According to PBE+D3(BJ), alpha-platinum dioxide (P-3m1, No. 164) (ε_biax = +1.2% in the (0001) plane) has a lattice constant a of 3.184 angstrom, a lattice constant c of 4.085 angstrom, a ρ_calc of 10.51 g/cm^3, an average nearest-neighbor distance ⟨d_NN⟩ of 2.053 angstrom, a distance from oxygen to the closest atom in its first coordination shell of 2.053 angstrom and a maximum first-shell O–neighbour separation r_max of 2.053 angstrom. Measurements on unstrained PtO2 (P-3m1) find a density of 10.2 g/cm³. Measurements on unstrained PtO2 (α, CdI2 type, P-3m1) find a = 3.1, c = 4.161 Å (powder X-ray diffraction).
According to r2SCAN, tetragonal perovskite barium titanate (ε_biax = +1.6% in the (110) plane) has a lattice constant a of 3.999 angstrom, a ρ_calc of 5.841 g/cm^3, an average nearest-neighbor distance ⟨d_NN⟩ of 2.093 angstrom and an out-of-plane strain ε_⊥ for the (110) orientation of -0.757 %. When unstrained BaTiO3 (tetragonal perovskite, P4mm) is measured, a = 3.99 Å (300 K, single-grain synchrotron X-ray diffraction). When unstrained BaTiO3 (tetragonal, P4mm) is measured, the density is 6000 kg/m³.
At the PBE level, In2GaAlP2As2 (Pm) (Pm order with 46% unlike pairs) shows a lattice constant a of 6.796 angstrom, a b lattice parameter of 4.120 angstrom, a lattice constant c of 7.140 angstrom, a ρ_calc of 4.470 g/cm^3 and an average nearest-neighbor distance ⟨d_NN⟩ of 2.468 angstrom.
At the PBE level, trigonal HfSi₃O₈ (P3, No. 143) (remark: doubtful) shows a lattice constant a of 5.331 angstrom and a ⟨d_NN⟩ (Hf site, 4-fold coordination) of 1.938 angstrom.
According to PBE+U, monoclinic Sr₂Cr₃O₈ (C2/m, No. 12) has a lattice constant a of 11.71 angstrom, a b lattice parameter of 6.099 angstrom, a lattice constant c of 5.115 angstrom and a lattice parameter β (conventional cell) of 110.1 °.
According to PBE, trigonal ordered AlP₀.₅As₀.₅ (P3m1, No. 156) has a lattice constant a of 3.964 angstrom, a lattice constant c of 6.513 angstrom, a ρ_calc of 2.995 g/cm^3 and an average nearest-neighbor distance ⟨d_NN⟩ of 2.412 angstrom.
According to PBE, cubic AlCu (Pm-3m, No. 221) (P = 4 GPa) has a lattice constant a of 2.957 angstrom, a ρ_calc of 5.813 g/cm^3, an average nearest-neighbor distance ⟨d_NN⟩ of 2.561 angstrom, a distance from aluminum to the closest atom in its first coordination shell of 2.561 angstrom, a maximum first-shell Al–neighbour separation r_max of 2.561 angstrom and a ΔV/V_0 of -2.937 %. In the lab, AlCu (η, C2/m) at ambient pressure shows a density of 5.31 g/cm³.
At the PBEsol level, monoclinic MnFe₅ (P2/m, No. 10) (ε_biax = +0.5% in the (010) plane) shows a lattice constant a of 2.413 angstrom, a b lattice parameter of 3.929 angstrom, a lattice constant c of 6.865 angstrom, a ρ_calc of 8.527 g/cm^3, an average nearest-neighbor distance ⟨d_NN⟩ of 2.408 angstrom and a distance from manganese to the closest atom in its first coordination shell of 2.409 angstrom.
According to PBEsol, orthorhombic TiWSi₄ (F222, No. 22) has a lattice constant a of 4.648 angstrom, a b lattice parameter of 8.194 angstrom, a lattice constant c of 8.525 angstrom, a ρ_calc of 7.039 g/cm^3 and an average nearest-neighbor distance ⟨d_NN⟩ of 2.502 angstrom.
According to PBE, tetragonal V₅B₂As (I4/mcm, No. 140) has a lattice constant a of 5.803 angstrom and a lattice constant c of 10.84 angstrom.
According to rVV10, trigonal Hf₃TaSe₇Te (P3m1, No. 156) has a lattice constant a of 3.752 angstrom, a lattice constant c of 25.20 angstrom, a ρ_calc of 7.549 g/cm^3, an average nearest-neighbor distance ⟨d_NN⟩ of 2.705 angstrom, a distance from selenium to the closest atom in its first coordination shell of 2.670 angstrom and a maximum first-shell Se–neighbour separation r_max of 2.699 angstrom.
At the r2SCAN level, orthorhombic Y₃NbO₇ (Cmmm, No. 65) (P = 20 GPa) shows a lattice constant a of 7.019 angstrom, a b lattice parameter of 10.11 angstrom, a lattice constant c of 3.760 angstrom, a ρ_calc of 5.868 g/cm^3, an average nearest-neighbor distance ⟨d_NN⟩ of 2.035 angstrom and a distance from niobium to the closest atom in its first coordination shell of 1.880 angstrom.
At the r2SCAN level, HfTaGeO6 (Imm2) (at 15 GPa) shows a lattice constant a of 3.463 angstrom, a b lattice parameter of 4.891 angstrom, a lattice constant c of 10.26 angstrom, a ρ_calc of 10.09 g/cm^3, an average nearest-neighbor distance ⟨d_NN⟩ of 2.070 angstrom and a distance from oxygen to the closest atom in its first coordination shell of 2.032 angstrom.
At the PBE level, tetragonal CZTS (I-4, No. 82) shows a lattice constant a of 5.470 angstrom, a lattice constant c of 10.94 angstrom, a ρ_calc of 4.460 g/cm^3, an average nearest-neighbor distance ⟨d_NN⟩ of 2.345 angstrom and a minimum distance from Sn to any other atom of 2.470 angstrom. Experiment gives it a = 5.425, c = 10.867 Å (powder X-ray diffraction) and a density of 4.56 g/cm³ (kesterite).
At the PBE level, tetragonal ordered Hf₀.₇₅Zr₀.₂₅Se₂ (P-4m2, No. 115) (P = 12 GPa) shows a lattice constant a of 4.463 angstrom, a lattice constant c of 12.87 angstrom, a ρ_calc of 8.154 g/cm^3, an average nearest-neighbor distance ⟨d_NN⟩ of 2.613 angstrom and a ⟨d_NN⟩ (Se site, 10-fold coordination) of 3.025 angstrom.
According to PBE, trigonal Ga₂Al₂N₃As (P3m1, No. 156) (+2% [11-20] uniaxial strain) has a lattice constant a of 3.328 angstrom, a lattice constant c of 11.33 angstrom, a ρ_calc of 4.688 g/cm^3, an average nearest-neighbor distance ⟨d_NN⟩ of 2.013 angstrom, a distance from gallium to the closest atom in its first coordination shell of 1.987 angstrom and a maximum first-shell Ga–neighbour separation r_max of 2.025 angstrom.
According to PBE, orthorhombic B₄NAs₃ (Pmm2, No. 25) has a lattice constant a of 3.231 angstrom, a b lattice parameter of 6.471 angstrom, a lattice constant c of 4.506 angstrom, a ρ_calc of 4.971 g/cm^3 and an average nearest-neighbor distance ⟨d_NN⟩ of 1.838 angstrom.
According to LDA, cubic indium monotelluride (Fm-3m, No. 225) has a lattice constant a of 6.078 angstrom, a ρ_calc of 7.171 g/cm^3, an average nearest-neighbor distance ⟨d_NN⟩ of 3.039 angstrom, a distance from tellurium to the closest atom in its first coordination shell of 3.039 angstrom and a maximum first-shell Te–neighbour separation r_max of 3.039 angstrom. When it is measured, a = 6.18 Å (cubic rocksalt, 300 K, powder X-ray diffraction). When InTe (tetragonal, I4/mcm) is measured, the density is 6.29 g/cm³.
At the LDA level, hexagonal Al₃Ta₃N₈ (P-6, No. 174) (P = 15 GPa) shows a lattice constant a of 7.946 angstrom, a lattice constant c of 3.197 angstrom, a ρ_calc of 6.990 g/cm^3, an average nearest-neighbor distance ⟨d_NN⟩ of 1.832 angstrom, a maximum first-shell Ta–neighbour separation r_max of 1.935 angstrom and a ΔV/V_0 of -8.711 %.
According to PBE, GeSi2N4 (P21/m) has a lattice constant a of 7.788 angstrom, a b lattice parameter of 2.983 angstrom, a lattice constant c of 7.819 angstrom, a ρ_calc of 3.888 g/cm^3, an average nearest-neighbor distance ⟨d_NN⟩ of 1.757 angstrom and a lattice parameter β (conventional cell) of 119.7 °.
According to PBEsol, cubic lutetium dihydride has a lattice constant a of 4.963 angstrom, a ρ_calc of 9.617 g/cm^3, an average nearest-neighbor distance ⟨d_NN⟩ of 2.149 angstrom, a distance from lutetium to the closest atom in its first coordination shell of 2.149 angstrom and a maximum first-shell Lu–neighbour separation r_max of 2.149 angstrom. Experimentally, LuH2 (Fm-3m) has a = 5.034 Å (fluorite, 298 K) and a density of 9.22 g/cm³ (fluorite).
According to PBE, HfW2TiO8 (Cmm2) has a lattice constant a of 6.858 angstrom, a b lattice parameter of 6.879 angstrom, a lattice constant c of 5.931 angstrom, a ρ_calc of 8.570 g/cm^3, an average nearest-neighbor distance ⟨d_NN⟩ of 1.990 angstrom and a distance from titanium to the closest atom in its first coordination shell of 1.990 angstrom.
At the PBEsol level, trigonal ordered CdSe₀.₅Te₀.₅ (P3m1, No. 156) (P = 8 GPa) shows a lattice constant a of 4.249 angstrom, a lattice constant c of 7.008 angstrom, a ρ_calc of 6.537 g/cm^3, an average nearest-neighbor distance ⟨d_NN⟩ of 2.572 angstrom and a ⟨d_NN⟩ (Cd site, 4-fold coordination) of 2.614 angstrom.
At the PBE level, orthorhombic Pt₄Co₂Ge₃ (Amm2, No. 38) (ε_biax = +1% in the (001) plane) shows a lattice constant a of 3.712 angstrom, a b lattice parameter of 11.02 angstrom, a lattice constant c of 6.461 angstrom, a ρ_calc of 14.02 g/cm^3, an average nearest-neighbor distance ⟨d_NN⟩ of 2.445 angstrom and a distance from germanium to the closest atom in its first coordination shell of 2.385 angstrom.
According to PBE, HfTiGeSi3 (C2) (-2.4% biaxial strain in the (010) plane) has a lattice constant a of 4.877 angstrom, a b lattice parameter of 8.630 angstrom, a lattice constant c of 4.938 angstrom, a ρ_calc of 7.032 g/cm^3, an average nearest-neighbor distance ⟨d_NN⟩ of 2.559 angstrom and a distance from germanium to the closest atom in its first coordination shell of 2.552 angstrom.
At the PBE level, zinc-blende gallium arsenide shows a lattice constant a of 5.768 angstrom, a ρ_calc of 5.007 g/cm^3, an average nearest-neighbor distance ⟨d_NN⟩ of 2.498 angstrom, a distance from arsenic to the closest atom in its first coordination shell of 2.498 angstrom and a maximum first-shell As–neighbour separation r_max of 2.498 angstrom. Experimentally, it has a = 5.64 Å (zinc-blende) and a density of 5.32 g/cm³ (semi-insulating).
At the PBEsol level, cubic Co₂InSb (Fm-3m, No. 225) (P = 4 GPa) shows a lattice constant a of 6.158 angstrom, a ρ_calc of 10.08 g/cm^3, an average nearest-neighbor distance ⟨d_NN⟩ of 2.666 angstrom and a ⟨d_NN⟩ (Co site, 8-fold coordination) of 2.666 angstrom.
According to r2SCAN, tetragonal TaTiNb₂Cu₄ (P4mm, No. 99) (P = 4 GPa) has a lattice constant a of 3.161 angstrom, a lattice constant c of 11.62 angstrom, a ρ_calc of 9.563 g/cm^3, an average nearest-neighbor distance ⟨d_NN⟩ of 2.599 angstrom, a distance from copper to the closest atom in its first coordination shell of 2.544 angstrom and a maximum first-shell Cu–neighbour separation r_max of 2.689 angstrom.
At the PBE level, trigonal Na₂LiGa₃S₃Se₃ (P31m, No. 157) (ordered P31m structure with 67% unlike-atom pairs) shows a lattice constant a of 6.435 angstrom, a lattice constant c of 6.730 angstrom, a ρ_calc of 4.096 g/cm^3 and an average nearest-neighbor distance ⟨d_NN⟩ of 2.612 angstrom.
At the rev-vdW-DF2 level, orthorhombic CdSSe₄ (Pmn2₁, No. 31) shows a lattice constant a of 7.677 angstrom, a b lattice parameter of 7.110 angstrom, a lattice constant c of 6.966 angstrom, a ρ_calc of 4.021 g/cm^3 and an average nearest-neighbor distance ⟨d_NN⟩ of 2.385 angstrom.
At the LDA level, trigonal InGa₂N₃ (P3m1, No. 156) shows a lattice constant a of 3.260 angstrom, a lattice constant c of 16.09 angstrom, a ρ_calc of 6.645 g/cm^3 and an average nearest-neighbor distance ⟨d_NN⟩ of 1.964 angstrom.
According to rev-vdW-DF2, orthorhombic Al₂B₂N₃P (Pmm2, No. 25) has a lattice constant a of 3.010 angstrom, a b lattice parameter of 6.243 angstrom, a lattice constant c of 5.343 angstrom, a ρ_calc of 2.458 g/cm^3, an average nearest-neighbor distance ⟨d_NN⟩ of 1.606 angstrom and a distance from aluminum to the closest atom in its first coordination shell of 1.723 angstrom.